Calculations on CuPo (F-43m) with PBEsol+SOC yield a ΔEf of 0.3 eV per atom.
Calculations on Cu3AgTiTe4 (I222) (-0.8% biaxial strain in the (001) plane) with GGA-PBEsol yield an E(ε) − E(0) of 0.815 meV per atom and an average in-plane stress (tensile positive) of -0.624 GPa.
With rVV10, we obtain for paraelectric thiourea (CH4N2S) (ε_[001] = +2.4%, uniaxial) an electron effective mass of 1.47 m_0.
With r2SCAN+rVV10, we obtain for Bi3S4 (C2/m) a ΔEf of -0.4 eV per atom.
With r2SCAN+D3(BJ), we obtain for Bi2Sb4SeTe8 (Cm) (+1.2% (001) biaxial strain) a calculated band gap of 0.4 eV.
With GGA-PBEsol, we obtain for Ag2InF5 (Cmcm) an electron effective mass of 0.48 m_0.
With MACE-MPA-0 (machine-learned potential), we obtain for CaPr2Sc2O7 (I4/mmm) a volume per atom of 14 Å3/atom.
Calculations on stannite Cu2HgSnSe4 (I-42m) (+2.4% biaxial strain in the (001) plane) with r²SCAN yield a unit-cell parameter a of 6.009 Å, a unit-cell edge length c of 11.11 Å, a D_calc of 6.313 g cm⁻³, a nearest-neighbor distance averaged over all atoms of 2.490 Å, a minimum distance from Hg to its nearest neighbors of 2.709 Å and a longest Hg bond length in the first coordination shell of 2.709 Å. In experiments on unstrained Cu2HgSnSe4 (I-42m), a = 5.829 Å (powder X-ray diffraction). In experiments on unstrained Cu2HgSnSe4 (stannite, I-42m), the density is 6.531 g/cm³ (300 K, X-ray).
With GGA-PBEsol, we obtain for SrMg2Ti2O7 (Cm) (Cm-type order, 50% pairs of dissimilar atoms) (remark: doubtful: it relaxed to a cell whose proportions differ from the given one's by over 8%) a hole conductivity effective mass (directional harmonic mean) of 1.827 m_0 and a total energy with respect to the Imm2-ordered phase of 92.45 meV per atom.
Calculations on Ga7AlSe5S3 (P3m1) with HSE06+D3 yield a volume per atom of 24 Å3/atom.
With GGA-PBEsol, we obtain for Mo2IrCo2Pt3 (Pmm2) a frequency of the lowest Γ-point optical mode (negative values denote imaginary frequencies) of 64.76 cm^-1.
Calculations on Ti6Ge2Si (P-62m) with GGA-PBEsol yield a volume per atom of 16 Å3/atom.